Calculated properties

ordered W0.25Mo0.75S2 [Cm] (-2% [010] uniaxial strain) was studied in vdW-DF-cx, where its strain-induced change in total energy equals 5.159 meV atom⁻¹ and its tension-positive uniaxial stress equals -4.826 GPa.
α-quartz SiO2 [P3221] (at 5 GPa) was studied in PBE, where its relative volume variation equals -11.19 %.
ordered Ni3Ge0.5Si0.5 [P4/mmm] (under biaxial strain of -2% in the (001) plane) was studied in PBE (remark: doubtful: the average over energy may be far from the value at the Fermi level itself, and can even change the other way), where its DOS within ~0.2 eV of EF equals 0.448 states/eV per atom.
Within GFN1-xTB (tight binding), MoSSe [P-6m2] (under biaxial strain of -1% in the (0001) plane) (remark: doubtful: it relaxed to a cell whose proportions differ from the given one's by over 8%) is found to have a strain-induced change in total energy of 2.035 meV atom⁻¹ and an avg. in-plane stress (+ = tension) of -1.744 GPa.
Within PBEsol, CdZnO2 [P3m1] is found to have a cell volume per atom of 13.8 Å³/atom.
mercurous bromide (HgBr) [I4/mmm] (+1.6% strain along the [100] axis, no transverse cell relaxation) was studied in MACE-MPA-0+D3(BJ) (machine-learned potential), where its strain-induced change in total energy equals 0.465 meV atom⁻¹ and its tension-positive uniaxial stress equals 0.284 GPa.
33R-silicon carbide (-1.6% [0001] uniaxial strain) was studied in r2SCAN, where its electron effective mass equals 0.47 m0. Experiment gives unstrained SiC (alpha, wurtzite, P63mc) an electron mass of 0.6 m_e (300 K).
Within PBEsol, the indium aluminum oxide InAlO3 [R3c] (under biaxial strain of +2.25% in the (0001) plane, other dimensions fixed) is found to have a strain-induced change in total energy of 15.51 meV atom⁻¹ and an avg. in-plane stress (+ = tension) of 10.76 GPa.
Within PBEsol, Hf2VCN2 [I4mm] (remark: not the ground state; doubtful) is found to have a crystal density of 11.46 g/cc.
antiperovskite MgCNi3 (under biaxial strain of -2.4% in the (001) plane, other dimensions fixed) was studied in PBEsol, where its DOS within ~0.2 eV of EF equals 0.832 states/eV per atom, its strain-induced change in total energy equals 19.31 meV atom⁻¹ and its avg. in-plane stress (+ = tension) equals -12.80 GPa.
Within r2SCAN, ordered GaTe0.5Se0.5 [P3m1] is found to have a computed smallest valence-to-conduction band gap at the same k-point of 0.897 eV. Experiment gives GaTe0.5Se0.5 (alloy, monoclinic, C2/m) a band gap of 1.8 eV (nanostructure, photoluminescence).
Within r2SCAN, Co3O4 [Fd-3m] (remark: doubtful: the run may have ended in a false, metastable or unconverged electronic or spin state) is found to have a magnetic moment per atom of 0.42 Bohr magnetons per atom.
Within LDA, NbWSe2Te2 [P3m1] (remark: doubtful) is found to have a DOS within ~0.4 eV of EF of 0.481 states/eV per atom.
ordered Si2.5Ge0.5N4 [Cc] (+4.5% shear deformation between [001] and [010]) was studied in r2SCAN (remark: doubtful), where its hole effective mass (harmonic mean over directions) equals 1.389 m0.
MgSiAs2 [P3m1] was studied in PBE, where its formation enthalpy equals -0.15 eV per atom.
Within PET-OMat-S (machine-learned potential), ordered Mg0.25Zn0.75S [P3m1] (under biaxial strain of +1.5% in the (0001) plane) (remark: without LO-TO splitting) is found to have a maximum zone-center phonon frequency (no LO-TO splitting) of 372 cm^-1.
In3B5N8 [Pmm2] was studied in rev-vdW-DF2 (remark: doubtful), where its hole effective mass (harmonic mean over directions) equals 0.329 m0.
Within revPBE, ordered CaZr0.5Ti0.5O3 [Amm2] (remark: doubtful: it includes the strain energy of another functional's geometry) is found to have a relative energy vs. the P4/mmm polymorph of -50.49 meV atom⁻¹.
Pb4C3Ge [Amm2] was studied in SCAN, where its computed band gap Eg equals 0.00 eV.
TiMo3N4 [P2/m] was studied in PET-MAD-S 1.6 (machine-learned potential), where its formation enthalpy equals -0.84 eV per atom.
MgSO [R3m] (under biaxial strain of +1.6% in the (0001) plane, other dimensions fixed) was studied in HSE06, where its computed band gap Eg equals 0.74 eV.
SnSi5Ge6 [Pmm2] (-1.5% [100] uniaxial strain) was studied in HSE06 (remark: doubtful: the step to a band edge, which was taken from another method's bands, may not hold here), where its computed smallest valence-to-conduction band gap at the same k-point equals 0.747 eV.
Within MACE-MPA-0 (machine-learned potential), the lithium indium lead oxide LiInPb2O6 [Pmm2] (remark: without LO-TO splitting) is found to have a maximum zone-center phonon frequency (no LO-TO splitting) of 600 cm^-1.
Cu6TaVSe8 [P-4m2] (+2% biaxial strain in the (001) plane) was studied in WC, where its computed smallest valence-to-conduction band gap at the same k-point equals 1.051 eV.